Computed values

formula, space group, case, experiment, theory, remark, result
Ta5WC6, C2/m, -, -, optB88-vdW, -, calculated band gap 0.0 eV
monoclinic AlIn2Ga3N6 (aluminum indium gallium nitride), Cm, +1.5% [100] uniaxial strain, -, WC, -, calculated minimum direct band gap 0.904 eV
rhombohedral ordered AlTe0.5Se0.5, R3m, -, -, DFT (LDA), -, calculated band gap 0.8 eV
tetragonal niobium(V) oxychloride (NbOCl3), P42/mnm, under an applied pressure of 3 GPa, -, r²SCAN+D3(BJ), -, ΔV/V_0 -10.58 %
monoclinic WMo5Cr2N8 (tungsten molybdenum chromium nitride), Cm, -, -, MACE-MPA-0 (machine-learned potential), doubtful, volume per atom 10 Å3/atom
monoclinic ordered Mg0.25Zn0.75O, Cm, "+4.5% (001) biaxial strain, out-of-plane dimension fixed", "Mg0.25Zn0.75O (alloy, P63mc): band gap 3.83 eV (film, optical absorption)", PBE0@PBE, -, calculated minimum direct band gap 3.352 eV
monoclinic Ca2TeO5, C2/c, -, -, DFT-PBE, -, reciprocal of the direction-averaged inverse hole effective mass 2.703 m_e
orthorhombic Fe-Pt-Pd-Ni compound FePtPdNi, Pmmm, under biaxial strain of -2.4% in the (010) plane, -, EAM (force field), -, E(ε) − E(0) 9.130 meV per atom; average in-plane stress (σ_xx + σ_yy)/2 (tensile > 0) -4.950 GPa